Simulation summary

Calculations on Bi2LaO4I in P4/mmm, #123 with r²SCAN yield an a of 4.008 Å, a c of 9.791 Å, a density of 7.894 g/cc and an average nearest-neighbor distance ⟨d_NN⟩ of 2.469 Å. Experiment gives it a = 4.001, c = 9.656 Å (diffraction).
With r²SCAN, we obtain for ordered In0.2Al0.8P in Imm2, #44 (shear strain of +4.5% between the [100] and [001] directions) an average nearest-neighbor distance ⟨d_NN⟩ of 2.376 Å, a minimum distance from Al to its nearest neighbors of 2.357 Å and a longest center-to-vertex distance in the Al coordination polyhedron of 2.416 Å.
With GGA-PBEsol, we obtain for cesium selenide in Fm-3m, #225 a cell volume per atom of 47.3 Å³ per atom.
Calculations on magnesium titanate in Pm-3m, #221 with r2SCAN+D3(BJ) yield a highest Γ-point phonon frequency of the simulation cell of 965.8 1/cm.
Calculations on CdHgZn2S4 in R3m with HSE06 yield a wavenumber of the lowest-lying optical phonon at the Brillouin zone centre (negative if imaginary) of 30.59 1/cm.
Calculations on Fe3Al in Fm-3m (+1% biaxial strain in the (001) plane) with HSE06 yield a DOS near E_F (about ±0.2 eV) of 0.408 states/eV per atom, a spin polarization ratio near the Fermi energy of -41.54 %, a highest spin magnetic moment among all atomic sites of 3.011 Bohr magnetons, an E_strained − E_unstrained of -8.922 meV/atom and an average in-plane normal stress (+ tensile, − compressive) of -2.603 GPa. As measured, unstrained Fe3Al (DO3, Fm-3m) has an ordered moment of 2.18 μB (for Fe, 300 K, Fe_II site, spin moment, corrected to perfect atomic order).
With WC, we obtain for layered MoLiO2 in R-3m, #166 a DOS near E_F (about ±0.2 eV) of 0.245 states/eV per atom and a ⟨v_F⟩ of 6.520 10⁵ m/s.
With SevenNet-l3i5 (machine-learned potential), we obtain for GaAuZr6 in Pm-3, #200 an incompressibility of 101 GPa.
With TASK, we obtain for AlInNa2S4 in I-4, #82 (remark: doubtful) a hole effective mass m_h* harmonically averaged over directions of 1.008 m0.
Calculations on Nb3Co2Cu in P-3m1 with r²SCAN yield a wavenumber of the lowest-lying optical phonon at the Brillouin zone centre (negative if imaginary) of 114.3 1/cm.
With r²SCAN, we obtain for InAl2P3 in Cc a computed bandgap of 1.96 eV.
Calculations on SnCdAsSb in R3m, #160 (+4.5% uniaxial deformation along [0001], cell otherwise fixed) with HSE12 yield an E_strained − E_unstrained of 12.86 meV/atom and a uniaxial stress (tension positive) of 2.580 GPa.